{"compound": "Ir₄Cu₂Ga₉", "space_group": "#157", "system": "(213̄0) surface plane", "method": "r2SCAN", "γ_surf [J m-2]": 1.27}
{"compound": "indium orthophosphate", "space_group": "#74", "method": "r2SCAN+rVV10", "average volume per atom [Å3/atom]": 13.9, "measured": "InPO4 (Cmcm): volume 11.75 Å³/atom (diffraction)"}